r²SCAN predicts that the (111) face of Sr8Al7 in P213 has a surface energy of 0.65 J/m².

r²SCAN predicts that Mn2Rh in I4/mmm has a volume of 14.1 Å³ per atom.

r2SCAN+rVV10 predicts that GeSe2 in Fdd2 has a density of 4.38 g/cm³, an energy above competing phases of 6 meV/atom and a cohesive energy of 3.43 eV/atom. Experiment gives GeSe2 (amorphous) a density of 4.16 g/cm³ (293 K). Experiment gives GeSe2 (phase not stated) a cohesive energy of 3.14 eV per atom (heats of formation).

r2SCAN+rVV10 predicts that Sm2MgSe4 in Fd-3m has a density of 5.24 g/cm³ and an energy above competing phases of 64 meV/atom.

r²SCAN predicts that BaPb3O4 in P-62c has an energy of formation of -1.68 eV per atom.

r²SCAN gives Ag5Al in C2/m an energy of formation of -0.03 eV per atom.

GGA-PBEsol gives the (110) face of orthorhombic perovskite CaVO3 a work function of 3.46 eV.

r2SCAN+rVV10 predicts that Dy4Se3 in R-3m has an energy of formation of -1.74 eV per atom.

HSE gives TiSnO3 in I4/m a calculated least direct gap of 2.57 eV, a calculated band gap with spin-orbit coupling of 2.56 eV, a density of 4.89 g/cm³ and an energy above competing phases of 63 meV/atom. Experiment gives TiSnO3 (R-3) a band gap of 1.82 eV (powder, diffuse reflectance).

r²SCAN gives quadruple perovskite SrCu3Ru4O12 a bulk modulus of 234 GPa.

r2SCAN+rVV10 gives the (010) face of trizinc diantimonide in C2/m a surface energy of 0.52 J/m².

r²SCAN gives CdAlSbSe in R3m an electronic permittivity by r2SCAN of 8.15.

HSE gives gadolinium chloride in Cmcm a calculated least direct gap of 4.83 eV.

r2SCAN+rVV10 predicts that Ca2Zn6Al in R-3m has a mean surface energy of the equilibrium shape of 1.13 J/m², a share of the equilibrium shape on its main form of face of 38 %, a flatness of the equilibrium shape of 1, an elongation of the equilibrium shape of 1.04, a sphericity of the equilibrium shape of 0.97 and a formation energy of a 5 nm particle of -0.108 eV per atom.

the study of a defect in HSE06 (with r2SCAN's lattice and size correction) predicts that interstitial hydrogen in SrMg2Bi2 in P-3m1 has a defect's donor level by HSE06, below the conduction-band bottom of 0.81 eV, a defect's acceptor level by HSE06, above the valence-band top of 0.26 eV, a defect's deepest level by HSE06, from the nearer band edge of 0.26 eV and a formation energy of interstitial H⁺ at the valence-band top, from H2 gas, by HSE06 of 1.49 eV.

r²SCAN gives interstitial oxygen in Hf8C4N in R-3m a binding energy of one added O atom of 6.14 eV, a volume that one added O atom takes up of -0.8 Å³ and a change of the cell's net moment with one O atom added of 0.00 μB.